- lanthanum actinium sulfide (La2AcS4) [Cmcm, #63]: PBEsol bulk modulus 70 GPa
- barium platinum silicide (BaPtSi) [Cmce, #64]: r²SCAN bulk modulus 71 GPa
- In2Se2S [R3m, #160]: r2SCAN+rVV10 bulk modulus 36 GPa
- Ba2La2Cu2Ti2O11 [P4/mmm, #123]: r²SCAN bulk modulus 146 GPa
- magnesium zinc oxide (Mg5Zn4O9) [C2/m, #12]: r²SCAN bulk modulus 178 GPa
- Ag13Cu4Te3I15 [Pmm2, #25]: r2SCAN+rVV10 bulk modulus 31 GPa
- ordered Hf0.25Ti0.75O2 [C222, #21]: r²SCAN bulk modulus 197 GPa
- Ca3HfP2Se2 [R-3m, #166]: r2SCAN+rVV10 bulk modulus 72 GPa
- MgVOsIr [P4mm]: r²SCAN bulk modulus 204 GPa
- intermetallic MgAu2Ga [P63/mmc, #194]: r²SCAN bulk modulus 107 GPa
- calcium gallium tin oxide (Ca3Ga2Sn3O12) [I41/acd, #142]: r²SCAN bulk modulus 127 GPa
- LuHf2Ta4N8 [P2/m]: r²SCAN bulk modulus 246 GPa
- intermetallic PrPtGa2 [Cmcm, #63]: r²SCAN bulk modulus 92 GPa
- ordered Na0.875Li0.125 [P4/mmm, #123]: r²SCAN bulk modulus 8 GPa
- intermetallic V3Ni9Cu2Zn2 [P21/m, #11]: r²SCAN bulk modulus 202 GPa
- MnSi [P4/mmm]: r²SCAN bulk modulus 129 GPa; vs experimental value: MnSi (P213): bulk modulus 164 GPa
- potassium sodium copper phosphide (KNa2Cu3P2) [R-3m, #166]: r²SCAN bulk modulus 39 GPa
- cesium vanadium selenide (Cs2VSe3) [C2/m, #12]: r2SCAN+rVV10 bulk modulus 18 GPa
- MgCdZn2Be4Te8 [P1, #1]: r²SCAN bulk modulus 51 GPa
- scandium zirconium nitride (Sc5Zr5N4) [P-3m1, #164]: r²SCAN bulk modulus 122 GPa
- cadmium zinc oxide (CdZn2O3) [Cmc21, #36]: r2SCAN+rVV10 bulk modulus 139 GPa
- Fe8MoO3(PO4)(P2O7)3 [P1, #1]: r2SCAN+U bulk modulus 106 GPa
- intermetallic Nb3Rh8Pd5 [C2/m, #12]: r²SCAN bulk modulus 240 GPa
- K2Ni3O7 [P-1]: PBEsol bulk modulus 80 GPa
- praseodymium bismuth oxide (Pr4Bi2O) [I4/mmm, #139]: r2SCAN+rVV10 bulk modulus 71 GPa
- TiTa3Ni12 [Fmm2]: r²SCAN bulk modulus 235 GPa
- ZnBe3Se4 [I-42m]: r2SCAN+rVV10 bulk modulus 78 GPa
- Sr3HgSnS4F4 [C2221, #20]: r²SCAN bulk modulus 38 GPa
- barium magnesium cadmium telluride (BaMg3CdTe5) [P213, #198]: r2SCAN+rVV10 bulk modulus 30 GPa
- copper titanium telluride (Cu2TiTe4) [P-3m1, #164]: r2SCAN+D4 bulk modulus 29 GPa
- molybdenum cobalt beryllium silicide (Mo2Co2BeSi) [Cmcm, #63]: r²SCAN bulk modulus 250 GPa
- Mg24Zn4CrV3O32 [Fmmm, #69]: r2SCAN+U bulk modulus 172 GPa